First-principles data

Within PBEsol+DMFT, Sc<sub>4</sub>Cr<sub>2</sub>MnReC<sub>2</sub>Si<sub>4</sub> in P1, no. 1 is found to have a calculated band gap of 0.00 eV. The (11-20) surface of HfTaB4 in P6/mmm (9.3 Å film) was studied in HSE06 hybrid DFT (remark: doubtful: it includes the strain energy of another functional's geometry), where its surface energy γ equals 2.89 J/m2. An ultrathin sheet of Sn<sub>2</sub>SSe<sub>3</sub> in Cm, no. 8 (2L) was studied in HSE06+D3 (remark: doubtful), where its electron affinity χ equals 4.98 eV. MoCo<sub>6</sub>Al in P-6m2, no. 187 was studied in HSE06 hybrid DFT, where its density of states N(E) averaged over approximately E<sub>F</sub> ± 0.4 eV equals 0.345 states/eV per atom, its DOS spin polarization near E<sub>F</sub> equals 15.95 % and its largest local magnetic moment (spin contribution) equals 1.747 μ_B. Within HSE06 hybrid DFT, a (11-20)-oriented PdCuSn<sub>2</sub> surface in P-3m1, no. 164 (film 6.1 angstroms in thickness) (remark: doubtful: it includes the strain energy of another functional's geometry) is found to have a surface energy γ of 0.94 J/m2. Within DFT (PBEsol), Ru at the In position (Ru<sub>In</sub>) (next to 4 P) in In<sub>3</sub>Al<sub>3</sub>P<sub>5</sub>Sb in Pm, no. 6 (on 1 of 6 sublattice sites) (remark: doubtful) is found to have a substitution energy of 1.59 eV. Within HSE06 hybrid DFT, the (010) surface of TaRh2 in Cmcm (11.9 Å film) (remark: doubtful: it includes the strain energy of another functional's geometry) is found to have a surface energy γ of 2.76 J/m2. SrCuF<sub>4</sub> in I4/mcm, no. 140 was studied in B1WC (remark: doubtful), where its calculated largest gap near E<sub>F</sub> equals 4.116 eV. L10 AuCu was studied in r2SCAN meta-GGA (remark: doubtful: the k-mesh, or the interpolation on it, may be too coarse), where its unit cell dimension a equals 2.871 Å and its unit-cell parameter c equals 3.531 Å. In the lab, it shows a = 2.8, c = 3.67 Å (X-ray diffraction). a (001)-oriented Au<sub>5</sub>Ag<sub>6</sub>Zn surface in Immm, no. 71 (film 12.0 angstroms in thickness) was studied in r2SCAN meta-GGA, where its workfunction equals 4.53 eV. Sb at the Si position (Sb<sub>Si</sub>) (4-fold site) in Ca<sub>2</sub>Ni<sub>4</sub>AlSi<sub>3</sub> in C222, no. 21 (on 1 of 9 sublattice sites) was studied in HISS (remark: doubtful: it relaxed to a cell whose proportions differ from the given one's by over 8%), where its density of states N(E) averaged over approximately E<sub>F</sub> ± 0.4 eV equals 0.362 states/eV per atom. a (100)-oriented Fe<sub>4</sub>Pd<sub>4</sub>Ni<sub>5</sub> surface in I4/m, no. 87 (film 14.0 angstroms in thickness) was studied in DFT (PBEsol), where its density of states N(E) averaged over approximately E<sub>F</sub> ± 0.2 eV equals 0.841 states/eV per atom, its DOS spin polarization near E<sub>F</sub> equals -67.10 % and its largest local magnetic moment (spin contribution) equals 3.147 μ_B. A neutral Mg-site vacancy (V<sub>Mg</sub>) (site 2 of 3) in Mg<sub>5</sub>Ta<sub>3</sub>N<sub>8</sub> in R-3m, no. 166 (calculated in a cell of 32 atoms) was studied in HSE06 hybrid DFT, where its density of states N(E) averaged over approximately E<sub>F</sub> ± 0.4 eV equals 0.000 states/eV per atom. Within rVV10, Mo at the In position (Mo<sub>In</sub>) in β-InSe (on 1 of 16 sublattice sites) (remark: doubtful: the moment doesn't fit the electron count, so bands are partly filled on this k-mesh) is found to have a M<sub>tot</sub> per cell of 2.778 μ_B and a largest local magnetic moment (spin contribution) of 1.715 μ_B. Within HSE06 hybrid DFT, C at the N position (C<sub>N</sub>) (site 2 of 3) in Ga<sub>2</sub>AlN<sub>3</sub> in Cc, no. 9 (on 1 of 24 sublattice sites) is found to have a unit cell dimension a of 9.460 Å, a unit-cell edge length b of 5.483 Å, a unit-cell parameter c of 6.019 Å, a mean dopant–neighbour distance over the 4 closest atoms of 1.983 Å and a change in average atomic volume of 0.632 %. A neutral Se vacancy (next to 3 Li, 2 Mn and 1 Sc) in Li2ScMnSe4 in P2/m (32-atom cell) was studied in HSE06 hybrid DFT, where its density of states N(E) averaged over approximately E<sub>F</sub> ± 0.4 eV equals 0.080 states/eV per atom, its DOS spin polarization near E<sub>F</sub> equals 98.84 %, its M<sub>tot</sub> per cell equals 18 μ_B and its largest local magnetic moment (spin contribution) equals 4.560 μ_B. a (100)-oriented SrPtGa<sub>3</sub> surface in I4mm, no. 107 (film 10.9 angstroms in thickness) was studied in r2SCAN meta-GGA, where its surface energy γ equals 0.97 J/m2. A neutral Zn-site vacancy (V<sub>Zn</sub>) (site 2 of 5) in CaYZn<sub>10</sub> in Pmmm, no. 47 (24-atom supercell, referenced to the pure elements) was studied in MACE-MPA-0 (machine-learned potential), where its defect formation enthalpy ΔH<sub>f</sub> equals 0.89 eV. Within HSE06 hybrid DFT, Ru<sub>2</sub>RhAl<sub>3</sub> in P4/mmm, no. 123 is found to have a calculated band gap of 0.00 eV. Mg at the Ga position (Mg<sub>Ga</sub>) (next to 1 In and 3 Se) in InGaSe<sub>2</sub> in P-6m2, no. 187 (on 1 of 12 sublattice sites) was studied in GAM (remark: doubtful: it includes the strain energy of another functional's geometry), where its substitution energy equals 0.43 eV. a (001)-oriented Pb<sub>4</sub>S<sub>3</sub>Se surface in Pmmn, no. 59 (film 16.8 angstroms in thickness) was studied in DFT (PBEsol), where its E<sub>vac</sub> − E<sub>VBM</sub> equals 4.54 eV. Within MACE-MPA-0 (machine-learned potential), Zr<sub>8</sub>Fe<sub>3</sub>Pt in C222, no. 21 is found to have an E<sub>form</sub> of -0.28 eV per atom. Sc6Hf3TiN8 in Cm was studied in HSE06 hybrid DFT, where its E<sub>form</sub> equals -1.76 eV per atom. U<sub>2</sub>AsN<sub>2</sub> in P-3m1, no. 164 was studied in TM, where its calculated band gap equals 0.00 eV. Zn at the Cu position (Zn<sub>Cu</sub>) in SrLaCuTe<sub>3</sub> in Cmcm, no. 63 (on 1 of 6 sublattice sites) was studied in WC (remark: doubtful: it includes the strain energy of another functional's geometry), where its substitution energy equals 0.17 eV. a (10-10)-oriented Cu<sub>4</sub>Al surface in P-3m1, no. 164 (film 9.1 angstroms in thickness) was studied in EAM (force field), where its surface energy γ equals 1.23 J/m2. Within r2SCAN meta-GGA, RbHg<sub>2</sub>AlTe<sub>4</sub> in I222, no. 23 is found to have a volume per atom of 38.1 Å^3/atom. B at the Ge position (B<sub>Ge</sub>) (4-fold site) in Ge<sub>3</sub>N<sub>4</sub> in I4<sub>1</sub>/amd, no. 141 (on 1 of 12 sublattice sites) was studied in r2SCAN meta-GGA, where its unit cell dimension a equals 5.737 Å, its unit-cell parameter c equals 8.164 Å, its mean dopant–neighbour distance over the 4 closest atoms equals 1.714 Å and its change in average atomic volume equals -3.365 %. Within DFT (PBEsol), LaY<sub>3</sub>Po<sub>4</sub> in Pm-3m, no. 221 is found to have a compression modulus of 57 GPa. The (010) surface of YHOSe in P21/m (5.9 Å film) was studied in HISS, where its calculated smallest direct gap equals 3.832 eV. Within HISS, the (110) surface of Pd5Ni in P4/mmm (5.8 Å film) is found to have a magnetization M of 0.54 Bohr magnetons per atom. HfZrIr<sub>4</sub>Zn<sub>2</sub> in I-4m2, no. 119 was studied in MACE-MPA-0 (machine-learned potential), where its elastic tensor component C<sub>44</sub> equals 103.0 GPa, its highest phonon frequency at q = 0 for the cell used in the calculation equals 231.0 1/cm, its Poisson's ratio ν<sub>H</sub> in the Hill approximation equals 0.363, its longitudinal sound velocity v<sub>l</sub> (polycrystalline) equals 4.344 km/s, its polycrystalline shear wave velocity equals 2.017 km/s and its elastic-constant Debye temperature T<sub>D</sub> equals 270.0 K.